Computed values

[r²SCAN] As4Sc5Se [C2/m], Sb_As defect (site 2 of 2), on 1 of 12 sublattice sites: cell length a = 6.733 angstrom, lattice parameter b = 19.46 angstrom, lattice parameter c = 3.891 angstrom, ⟨d⟩ from the doped site to its 6 NNs = 2.837 angstrom, relative change in volume per atom = 1.574 %
[r2SCAN+rVV10] CoMoO6Te [P21212] (remark: not the ground state): cell length a = 5.043 angstrom, lattice parameter b = 5.211 angstrom, lattice parameter c = 8.747 angstrom, mass density = 5.469 g/cm³, average nearest-neighbor distance = 1.849 angstrom, avg. interlayer spacing = 8.746 angstrom; vs experiment: a = 5.055, b = 5.231, c = 8.808 Å (150 K, diffraction, on the paper's own axes)